Simulation summary

WC gives CaCdB4H16 (No. 35) a computed band gap of 4.98 eV.
GW (G0W0@PBE) gives h-BN (P63/mmc) (+1% biaxial strain in the (0001) plane) a computed smallest direct gap of 4.835 eV. When BN (hexagonal (h-BN), P63/mmc) is measured, the smallest direct gap is 6.45 eV (film, doped, 300 K, photocurrent excitation spectroscopy).